Computed values

Compound, Symmetry, System, Theory, Result, lab value
BiScSe, P4/nmm, -, HSE06 hybrid DFT, theoretical band gap 0.00 eV, -
HgMg4Se5, "P3m1, #156", -, r²SCAN+rVV10, formation energy -1.20 eV/atom, -
Au4Pd2Ca(110) slab, "I4/mmm, #139", -, r2SCAN meta-GGA, adsorption energy of O by r2SCAN 0.696 eV; adsorption energy of OOH by r2SCAN 2.88 eV; adsorption energy of O less that of OOH by r2SCAN -2.19 eV, -
RuMg3Tm2, "P4/mmm, #123", -, r2SCAN meta-GGA, density 6.21 g/cm³; energy above competing phases -3 meV/atom; states at Fermi level 0.41 per eV per atom, -
Pd5Fe2, "I4/mmm, #139", -, r2SCAN meta-GGA, shear modulus 64 GPa; Young's modulus 172 GPa, -
UCoGa5, P4/mmm, -, r2SCAN meta-GGA, volume 17.1 Å³/atom, volume = 17.21 Å³/atom (diffraction)
Al16Ni7BeO32, "Cm, #8", -, r²SCAN+U, largest atomic moment 1.68 μB; magnetisation 0.04 T; lead of parallel spins over the best other order -2 meV per magnetic atom, -
Hg27OS26, "F-43m, #216", -, HSEsol, formation energy -0.25 eV/atom, -
PdSr8Ba23O32, "P4/mmm, #123", -, r²SCAN0, volume 19.8 Å³/atom, -
ZnSb2O6 (zinc antimonate), "P42/mnm, #136", (001) surface, r2SCAN meta-GGA, ionization potential 7.30 eV, -
Cd2SeS, Pna21, -, r2SCAN meta-GGA, volume 27.0 Å³/atom, -
SnSi7, P-43m, -, r²SCAN+rVV10, shear modulus 59 GPa; Young's modulus 145 GPa, -